How well do first-principles methods describe KNdS2 (R-3m)?

Lattice constant a: calculated: PBEsol 4.12 Å | measured: 4.16 Å (NaFeO2 type); 4.163 Å (single crystal, single-crystal X-ray diffraction)
Lattice constant c: calculated: PBEsol 21.66 Å | measured: 21.83 Å (α-NaFeO2 type, X-ray diffraction); 21.9 Å (single crystal, single-crystal X-ray diffraction)
Volume: calculated: PBEsol 26.53 Å³/atom; HSEsol 27.06 Å³/atom; r²SCAN+rVV10 27.43 Å³/atom; CHGNet 0.3.0 (machine-learned potential) 28.29 Å³/atom; r2SCAN 27.72 Å³/atom | measured: 27.39 Å³/atom (301 K, diffraction)